1. ZrHf3S8, sheet: HSE06 ionization potential 7.0 eV
2. orthorhombic K$_{4}$CaNi$_{3}$F$_{12}$ (Cmmm): PBE+U volume 15 Å³ per atom
3. orthorhombic HfTe$_{5}$ (Cmcm): r²SCAN+rVV10 volume 34 Å³ per atom [measured: volume = 32.95 Å³/atom (diffraction)]
4. orthorhombic W$_{3}$C (Pnma), (010) plane strained biaxially by -2.4%, remaining dimensions unchanged: LDA calculated band gap 0.0 eV
5. tetragonal Pb$_{2}$GaSbO$_{6}$ (P4/mmm), (100) biaxial strain, ε = +2%: PBE calculated band gap 0.2 eV
6. orthorhombic Hf$_{2}$VSb$_{3}$ (Cmcm): PBE volume 21 Å³ per atom
7. monoclinic ordered AlTe$_{0.25}$Se$_{0.625}$S$_{0.125}$ (Pm), +4.5% uniaxial deformation along [100]: PBE+D3(BJ) longest distance from Se to its first shell of neighbours 2.544 Å, mean transverse strain -1.029 %
8. rutile TiO$_{2}$, (001) biaxial strain, ε = +0.5%: LDA energy relative to the unstrained cell 0.657 meV/atom, mean in-plane stress, positive in tension 2.002 GPa
9. zinc-blende ScN (F-43m): PBE calculated band gap 2.4 eV [measured: ScN (rock salt, Fm-3m): band gap = 1.2 eV (ARPES)]
10. rhombohedral BaTiO$_{3}$, at 6 GPa: PBE volume 13 Å³ per atom [measured: BaTiO3 (R3m) at ambient pressure: volume = 12.84 Å³/atom (diffraction)]
11. hexagonal Zr$_{2}$Mo$_{3}$Co (P6$_{3}$/mmc): PBE energy of formation -0.1 eV per atom
12. orthorhombic IrNi$_{5}$Cu$_{2}$Al$_{8}$ (Cmmm), -2.4% uniaxial deformation along [100]: PBEsol density of states within about 0.4 eV of the Fermi level 0.355 states/eV per atom, energy relative to the unstrained cell 2.067 meV/atom, uniaxial stress, positive in tension -2.554 GPa